Formula  Space group  System  Functional  Volume [Å³/atom]  lab value
Ga5AlAs6  R3  -  GFN1-xTB (tight binding)  23.6  -
orthorhombic TiTa  Cmmm, no. 65  -  r²SCAN  17.5  -
hexagonal IrAgGa₆  P-6m2, no. 187  at 4 GPa  GGA-PBEsol  16.5  -
BiSbSe3  R3m  -  PBE+D3(BJ)  27.2  -
In2GaAlSb4  R3m  -  SevenNet-l3i5 (machine-learned potential)  33.4  -
Ca6MnFe3O12  C2  -  PBE+U  12.2  -
trigonal CaCd₂AsBi  P3m1, no. 156  -  PET-OMAD-S (machine-learned potential)  26.5  -
Al2Mn  Fm-3m  -  PET-OMat-S (machine-learned potential)  17.2  -
monoclinic ordered GeS₀.₇₅Se₁.₂₅  C2, no. 5  (001)-plane biaxial strain: -1%  optB88-vdW  26.0  -
tetragonal MgCu₂GeTe₄  I-4, no. 82  -  GGA-PBEsol  27.9  -
rhombohedral ordered Ta₀.₂Nb₀.₈C  R-3m, no. 166  -  GGA-PBE  11.3  -
tetragonal Sr₃ZrTi₂O₉  P4/mmm, no. 123  -  GGA-PBEsol  12.6  -
MgZn4S4Se  R3m  -  PET-MAD-S 1.6 (machine-learned potential)  20.8  -
cubic CsPbBr₃  -  (111)-plane biaxial strain: +1%  AM05  42.3  unstrained CsPbBr3 (Pm-3m): volume = 40.45 Å³/atom (diffraction)
YAlN2  I41/amd  at 9 GPa  PET-OMat-S (machine-learned potential)  11.4  -
zinc-blende CuCl  F-43m, no. 216  -1% axial strain in the [001] direction  GFN1-xTB (tight binding)  20.9  unstrained CuCl (F-43m): volume = 19.90 Å³/atom (diffraction)
α-Ti  P6₃/mmc, no. 194  -  GGA-PBEsol  16.7  volume = 17.66 Å³/atom (diffraction)
SnCSi2O8  P3m1  at 1.5 GPa  PET-OMat-S (machine-learned potential)  17.5  -
cubic ordered Ta₀.₅Nb₀.₅W  F-43m, no. 216  -  PW91  16.9  -
trigonal ordered Ga₀.₅Al₀.₅N  P3m1, no. 156  (10-10)-plane biaxial strain: +0.5%  GGA-PBEsol  11.0  -
rutile NbO2  P42/mnm  -  GGA-PBEsol  11.6  NbO2 (I41/a): volume = 11.72 Å³/atom (diffraction)
orthorhombic Y₃NiO₆  Cmc2₁, no. 36  -  PBE+U  13.4  -
ZrWTe8  P422  +1% biaxial strain in the (110) plane  GGA-PBEsol  29.3  -
tetragonal PbHfO₂S  P4/mmm, no. 123  -  GGA-PBE  17.7  -
orthorhombic Co₂ZrSnH₆  Amm2, no. 38  non-spin-polarized  GGA-PBE  8.8  -
orthorhombic InGaAlP₃  Imm2, no. 44  (001)-plane biaxial strain: +3%  revPBE  23.8  -
rhombohedral ordered Si₀.₅Ge₀.₅  R3m, no. 160  (0001)-plane biaxial strain: +0.8%  GGA-PBEsol  21.7  -
monoclinic Mo₃ReS₆Se₂  Cm, no. 8  -  r2SCAN+D3(BJ)  18.5  -
cubic Rb₂SbBr₆  Fm-3m, no. 225  (001)-plane biaxial strain: -3%  MACE-MPA-0 (machine-learned potential)  36.2  unstrained Rb2SbBr6 (I41/amd): volume = 34.54 Å³/atom (diffraction)
hexagonal Pr₂O₃  P6/mmm, no. 191  -  MACE-MPA-0 (machine-learned potential)  22.2  Pr2O3 (P321): volume = 15.40 Å³/atom (diffraction)
tetragonal ordered Sc₀.₅In₀.₅N  P4/mmm, no. 123  -  PET-OMAD-S (machine-learned potential)  11.9  -
trigonal ordered CuIn₀.₅Al₀.₅O₂  P-3m1, no. 164  -  AM05  11.8  -